SnGe7As8Se8 (P2) by r2SCAN+D3(BJ) → effective mass of electrons 0.44 m_0
IrRhSn4 (P4/mmm) by MS-B86bl → cell volume per atom 21 A^3/atom
CaNiGeH (P4/nmm) by r2SCAN → cell volume per atom 15 A^3/atom [expt.: volume 15.52 Å³/atom (diffraction)]
Cu2NiSiSe4 (Fmm2) by SevenNet-0 (machine-learned potential) → bulk modulus B_0 60 GPa
RhPtAl2 (Pmmm) by r2SCAN+SOC → density of states N(E) averaged over approximately E_F ± 0.2 eV 0.284 states/eV per atom, average v_F 7.249 10⁵ m/s, E − E(I4/mmm) 9.64 meV atom⁻¹
CsKPdGe2 (P-6m2), -1% biaxial strain in the (10-10) plane by PBEsol → cell volume per atom 41 A^3/atom
FeGe2 (I4/mcm), -2.4% uniaxial strain along [001] by PET-OMat-S (machine-learned potential) (remark: without LO-TO splitting) → highest optical phonon frequency at Γ 311 cm^-1
beta-gallium(III) oxide (C2/m) by PBEsol (remark: without LO-TO splitting) → highest optical phonon frequency at Γ 734 cm^-1 [expt.: highest zone-centre phonon 766.9 cm⁻¹ (monoclinic beta, single crystal, 293 K, polarized micro-Raman)]
Mn6Se4TeS (Cm) by PET-OMat-S (machine-learned potential) → softest optical mode frequency at q = 0 (negative if unstable) 36.66 cm^-1
Mo6PtAg (Pm-3) by PBEsol → density of states N(E) averaged over approximately E_F ± 0.2 eV 0.826 states/eV per atom
tetragonal strontium hafnate, under biaxial strain of +3% in the (001) plane, other dimensions fixed by DD-RSH-CAM → theoretical band gap 6.8 eV [expt.: unstrained SrHfO3 (cubic perovskite, Pm-3m): band gap 6.1 eV]
TaMoRuPt (Ama2) by SevenNet-0 (machine-learned potential) → cell volume per atom 16 A^3/atom
CdHg3SSe3 (Pm) by r2SCAN-L → cell volume per atom 29 A^3/atom
Cs2AgRhCl6 (Fm-3m), on the lattice of Cs2KRhCl6 by HSE06 → theoretical band gap 2.3 eV
cadmium metaborate (CdB2O4) (Cccm), ε = +1.6% along [100], all other strain components zero by PBEsol → softest optical mode frequency at q = 0 (negative if unstable) 40.57 cm^-1, average high-frequency dielectric constant 3.546, n_avg (long-wavelength limit, mean over directions) 1.883
Hg2Zn2Se3Te (Pm), fixed Cd2Zn2Se3Te cell by r2SCAN (remark: without LO-TO splitting) → highest optical phonon frequency at Γ 209 cm^-1